Within HSE12s+SOC, Cu4Ge2SeSTe4 in Cm, No. 8 is found to have a computed band gap of 0.00 eV.
Hf3TeSe in Cmcm was studied in r²SCAN+rVV10, where its computed band gap equals 0.00 eV.
Within TASK, K2PtS2 in Immm is found to have a computed band gap of 1.88 eV.
Sn2Se3S in Fmm2, No. 42 (with the lattice vectors of Pb2Se3S) was studied in HSE06 hybrid DFT, where its computed band gap equals 0.00 eV.
Within HSE06 hybrid DFT, MgBeZn2S4 in P3m1 is found to have a computed band gap of 4.00 eV.
Mg2LaZn2 in I4/mmm (-2% biaxial strain in the (110) plane) was studied in HISS+SOC, where its computed band gap equals 0.00 eV.
Within HSE06 hybrid DFT, SrSn2Se3 in P-3m1, No. 164 is found to have a computed band gap of 0.76 eV.
MgB2Se2S2 in Cm, No. 8 was studied in HSE06 hybrid DFT, where its computed band gap equals 2.62 eV.
Within r2SCAN meta-GGA, YNbO4 in P2/c (+2.4% uniaxial strain along [100]) is found to have a computed band gap of 3.84 eV. Experimentally, unstrained YNbO4 (C2/c) has a band gap of 4.1 eV (powder, absorption edge and luminescence excitation).
WMoSe4 in P-6m2 was studied in HSE06 hybrid DFT, where its computed band gap equals 1.48 eV. When Mo0.5W0.5Se2 (monolayer, P63/mmc) is measured, the optical gap is 1.63 eV (monolayer, 12 K, photoluminescence).
InAl3As4 in P-43m, No. 215 (-1.6% uniaxial strain parallel to [001]) was studied in optB88-vdW, where its computed band gap equals 1.47 eV.
Within HISS, monoclinic dicopper tin trisulfide (+0.5% uniaxial strain parallel to [001]) is found to have a computed band gap of 1.40 eV.
Within HSE06 hybrid DFT, zinc diphosphide in Pna21, No. 33 is found to have a computed band gap of 2.18 eV. In experiments on ZnP2 (black modification (type 2)), the band gap is 1.6 eV (single crystal, 2 K, from C exciton series, E parallel to c).
Mg2ZnCd2O5 in Imm2 was studied in HSE06 hybrid DFT, where its computed band gap equals 2.21 eV.
Within DFT-LDA, Cu2GaPSe4 in I-42m, No. 121 (with the lattice vectors of Cu2GaAsSe4) is found to have a computed band gap of 0.00 eV.
Ti3Se4Te2 in P3m1, No. 156 was studied in HSE06+D3(BJ), where its computed band gap equals 0.00 eV.